Calculated properties

Re3OsN (space group P63mc) was studied in DFT-r2SCAN, where its bulk modulus equals 413 GPa.
D88 pentatitanium trisilicide was studied in DFT-r2SCAN, where its bulk modulus equals 148 GPa. In experiments on it, the bulk modulus is 140 GPa (single crystal, Hill average of elastic constants measured by resonance).
triclinic K2LiTi5O12 (space group No. 1) was studied in r2SCAN+U, where its bulk modulus equals 63 GPa.
tetragonal Fe2GeO5 (space group No. 141) was studied in DFT-r2SCAN, where its bulk modulus equals 177 GPa.
KV2NSe2 (space group P4/mmm) was studied in DFT-r2SCAN, where its bulk modulus equals 62 GPa.
Within DFT-r2SCAN, ScTh3P2O3N (space group P3m1) is found to have a bulk modulus of 138 GPa.
Within r2SCAN+U, trigonal SmCuZnAs2 (space group No. 156) is found to have a bulk modulus of 84 GPa.
orthorhombic BaYAuTe3 (space group No. 63) was studied in r2SCAN+rVV10, where its bulk modulus equals 43 GPa.